First-principles data

formula	symmetry	case	observed	theory	calculated band-gap energy [eV]
Nb2TaSrO6	Amm2	-3% (100) biaxial strain, out-of-plane dimension fixed	-	r2SCAN	0.00
ScLi	P4/mmm	-	-	PBEsol	0.00
MoS2	-	sheet	-	rSCAN	1.67
AlInCdO4	Imma	under biaxial strain of +1.5% in the (001) plane	-	HSE06@PBE	2.75
TiHfMg4O8	P2221	+2.4% (001) biaxial strain, out-of-plane dimension fixed	-	PBEsol	3.52
ilmenite-type zinc metastannate	R-3	under biaxial strain of +1% in the (0001) plane	unstrained ZnSnO3 (R-3): optical gap 3.7 eV (at an unstated temperature, by optical absorption)	HSE06@PBE	3.11
1T-MoTe2	P-3m1	-	MoTe2 (phase not stated): band gap 1.0 eV (layer-type structure)	LDA (VWN)	0.00
AlGaLu6C2	P4/mmm	-	-	PW91	0.00